Calculated properties

formula, space group, system, method, remark, result, observed
dysprosium dialuminide (DyAl2), Fd-3m, "Hg on the Al site, 25% Hg doping", PBE, -, a-axis length 8.019 Å; mean dopant–neighbour distance over the 6 closest atoms 2.844 Å; change in cell volume per atom 6.533 %, -
AgCa, Cmcm, "neutral Ag vacancy, 24-site supercell, μ_Ca at the Ca-rich limit", PBE, -, formation enthalpy 0.14 eV, -
NbTaC, P3m1, "(11-20)-oriented surface, thickness t = 4.7 Å", PBE, doubtful: it includes the strain energy of another functional's geometry, surface energy σ 3.23 J m⁻², -
SnSrS3, Pnma, -, MACE-MPA-0 (machine-learned potential), -, atomic volume 23.4 Å³/atom, -
gallium phosphate (GaPO4), I-4, "(100)-oriented surface, thickness t = 10.0 Å", MS2, -, calculated min. direct gap 3.443 eV, bulk GaPO4 (P3121): band gap = 7.1 eV
Sc3SbAs2Se3Te6, -, ultrathin sheet, WC, doubtful, E_vac − E_CBM 5.06 eV, -
InSc4N5, C2/m, "(100)-oriented surface, thickness t = 13.8 Å", r2SCAN, -, surface energy σ 3.44 J m⁻², -
NiAs-type chromium monotelluride, -, -, PBEsol, -, atomic volume 21.5 Å³/atom, volume = 21.31 Å³/atom (diffraction)
MoW, Cmmm, "(010)-oriented surface, thickness t = 11.1 Å", LDA, -, WF 4.90 eV, -
SnTiS4, P-3m1, "neutral S vacancy (next to 3 Sn), 24-atom host supercell, chemical potentials taken from the elemental phases", PBE+D3(BJ), -, formation enthalpy 1.75 eV, -
Al3In2SbAs4, P1, "neutral Sb on the Al site (site 1 of 3), 30-atom host supercell, chemical potentials taken from the elemental phases", PBE, -, formation enthalpy 1.95 eV, -
ZnNiMn2, P4/mmm, "(110)-oriented surface, thickness t = 8.3 Å", PET-OMat-S (machine-learned potential), -, surface energy σ 1.56 J m⁻², -